First-principles data

Q: What does r²SCAN+rVV10 give for β-Zn2P2O7 (space group C2/m)?
A: The V/N is 10.6 Å³ per atom.
In the lab, Zn2P2O7 (C2/c) shows a volume of 11.02 Å³/atom (350 K, diffraction).